DFT results

With PBEsol, we obtain for β1-NiZn a formation energy per atom of -0.27 eV atom⁻¹. With SevenNet-l3i5 (machine-learned potential), we obtain for ordered Na0.5Li0.5S (P3m1) (remark: without LO-TO splitting) a highest Γ-point phonon frequency of 408 1/cm. Calculations on ZnSiP2 (Ama2) with r2SCAN yield a mean atomic volume of 19.0 Å³/atom. Calculations on TaTiS2Se2 (P-6m2) with PBE+D3(BJ) yield a ρ of 6.270 g/cm^3, an average nearest-neighbor distance of 2.510 angstrom, an a of 3.361 angstrom, a c lattice constant of 12.21 angstrom and a ⟨d⟩ from the Ti site to its 6 NNs of 2.539 angstrom. With rigid-ion Morse (force field), we obtain for ZrSiO4 (Cmmm) (at 12 GPa) a mean atomic volume of 10.1 Å³/atom. In the lab, ZrSiO4 (I41/amd) at ambient pressure shows a volume of 10.97 Å³/atom (diffraction). With revTPSS, we obtain for MgPbPAs (R3m) (remark: doubtful: it includes the strain energy of another functional's geometry) a formation energy per atom of -0.04 eV atom⁻¹. With SCAN, we obtain for Co2PtNi (C2/m) (+2.4% biaxial strain in the (001) plane) a magnetization M of 1.24 μB per atom. Calculations on YCd3 (Fm-3m) (at 3 GPa) with r2SCAN yield an average DOS within approximately ±0.2 eV of the Fermi level of 0.291 states/eV per atom and an average electron speed at the Fermi level of 9.180 10⁵ m/s.